Computed values

| formula | symmetry | system | functional | V/N [Å³/atom] | lab value |
|---|---|---|---|---|---|
| MoTa2W6Nb3 | #71 | - | hybrid DFT (HSE06) | 16 | - |
| Sn4ZrSTe9 | Cm | - | r2SCAN+rVV10 | 31 | - |
| ReMoTe4 | #187 | at 6 GPa | r2SCAN+rVV10 | 23 | - |
| Pt5Cu | P4/mmm | - | SevenNet-l3i5 (machine-learned potential) | 15 | - |
| BiCuCa | #216 | - | DFT (PBEsol) | 24 | - |
| CaC2 | #2 | - | r2SCAN+rVV10 | 16 | volume = 16.32 Å³/atom (diffraction) |
| CuThSbO | #129 | - | DFT (PBEsol) | 18 | - |
| Ru5Co4 | #139 | - | DFT (PBEsol) | 12 | - |